DFT (r2SCAN) run on Hf3Sc2 (No. 63) finished: mean atomic volume = 23.1 Å³/atom
DFT (r2SCAN) run on Cu49TcGe6(001) slab (No. 25) (remark: on the TcCu4Ge2 side of (001), next to Tc) finished: kinetic barrier to dissociation of surface-bound H2O with the r2SCAN meta-GGA = 0.67 eV, r²SCAN transition state energy for dissociative chemisorption of H2O = -0.11 eV, r²SCAN co-adsorption energy of adjacent H2O fragments = -1.19 eV
DFT (r2SCAN) run on Pt7Sc (No. 225) finished: net magnetic moment μ = 0.00 Bohr magnetons per atom
DFT (r2SCAN) run on Fe2MnSi3 (No. 65) (remark: the magnetic order is undecided) finished: site magnetic moment (max.) = 0.60 μ_B, Js = 0.09 T, Fermi-level spin polarization magnitude = 58 %, energy of the lowest non-ferromagnetic order relative to the ferromagnetic state = 2 meV per magnetic atom
DFT (r2SCAN) run on Hf3CeO8 (No. 1) finished: rigidity modulus = 97 GPa, E-modulus = 251 GPa
DFT (r2SCAN) run on BiLu2LiO6 (No. 14) finished: rigidity modulus = 48 GPa, E-modulus = 120 GPa
r²SCAN+rVV10 run on TeS(10-11) slab (No. 154) finished: specific surface energy = 0.26 J/m²
hybrid DFT (HSE06) run on Sc2CS (No. 166) finished: calculated Eg^dir = 1.12 eV
DFT (r2SCAN) run on Pt2NiSi6 (No. 71) finished: net magnetic moment μ = 0.00 Bohr magnetons per atom
DFT (r2SCAN) run on MoTa6PdLa8O32(01-1) slab (No. 1) finished: specific surface energy = 1.24 J/m²
r²SCAN+rVV10 run on MoSb2O14S2 (No. 148) finished: mass per unit volume = 4.53 g/cm^3, E_hull (compound itself excluded from the hull) = 33 meV atom⁻¹, cohesive energy = 4.53 eV atom⁻¹
DFT (r2SCAN) run on Ta (Pnma) finished: mean atomic volume = 18.1 Å³/atom; vs expt.: Ta (P-421m): volume = 18.44 Å³/atom (295 K, diffraction)
DFT (r2SCAN) run on W17Re12 (I-43m) finished: mean atomic volume = 15.7 Å³/atom
DFT (r2SCAN) run on Al8Ag55Ta (No. 123) finished: mean atomic volume = 17.0 Å³/atom
DFT (r2SCAN) run on Zr5Ge2 (C2/c), (11-1) surface finished: specific surface energy = 1.75 J/m²
DFT (r2SCAN) run on CoReP(101) slab (No. 62) finished: work function = 4.67 eV